Simulation summary

Task: estimate the PET-OMAD-S+D3(BJ) (machine-learned potential) result for ZrTiN2I2 (space group Pmm2) (-0.8% uniaxial strain along [100]).
Answer: atomic volume 20.6 Å³/atom

Q: What does EAM (force field) give for Ti2CuAl (space group Cmmm) (at 4 GPa)?
A: The atomic volume is 15.4 Å³/atom.

Q: What does LDA give for PbGeCSi (space group P3m1, no. 156)?
A: The atomic volume is 18.9 Å³/atom.

Task: estimate the PBE result for YCo2Si2 (space group I4/mmm).
Answer: atomic volume 14.7 Å³/atom

Q: What does PBE give for zinc-blende ZnS (space group F-43m, no. 216) ((001) plane strained biaxially by +1%)?
A: The atomic volume is 20.3 Å³/atom.
In the lab, unstrained ZnS (F-43m) shows a volume of 19.09 Å³/atom (diffraction).

Q: What does r²SCAN give for MgCrO3 (space group Pm-3m, no. 221)?
A: The atomic volume is 10.2 Å³/atom.

Task: estimate the PET-OMAD-S (machine-learned potential) result for LaYAl2O6 (space group R32) (-2.4% biaxial strain in the (0001) plane).
Answer: atomic volume 10.2 Å³/atom

Task: estimate the SevenNet-l3i5+D3(BJ) (machine-learned potential) result for In2AlSb3 (space group P3m1, no. 156).
Answer: atomic volume 33.0 Å³/atom

Q: What does PBEsol give for Cs2Pb2ClBr5 (space group Fmm2, no. 42) ((010) plane strained biaxially by -1.6%)?
A: The atomic volume is 37.2 Å³/atom.

Task: estimate the PET-MAD-S 1.6 (machine-learned potential) result for SnGeSi4N8 (space group R3m, no. 160).
Answer: atomic volume 9.3 Å³/atom

Q: What does PBEsol give for ScLaBiFeO6 (space group R3) (+0.8% biaxial strain in the (0001) plane)?
A: The atomic volume is 12.9 Å³/atom.

Task: estimate the PBE+D3(BJ) result for Sc2Te3 (space group R-3m).
Answer: atomic volume 28.4 Å³/atom
In the lab, Sc2Te3 (Fddd) shows a volume of 29.41 Å³/atom (298 K, diffraction).

Task: estimate the r²SCAN result for Ga2In2AsSb3 (space group Pm, no. 6).
Answer: atomic volume 30.4 Å³/atom

Q: What does MACE-MPA-0 (machine-learned potential) give for CrTiCN (space group P4/mmm, no. 123)?
A: The atomic volume is 8.8 Å³/atom.

Q: What does PBE give for half-Heusler lanthanum platinum bismuthide?
A: The atomic volume is 28.2 Å³/atom.

Task: estimate the PBEsol result for NaMgHBr2 (space group Pmmm) (at 2 GPa).
Answer: atomic volume 19.7 Å³/atom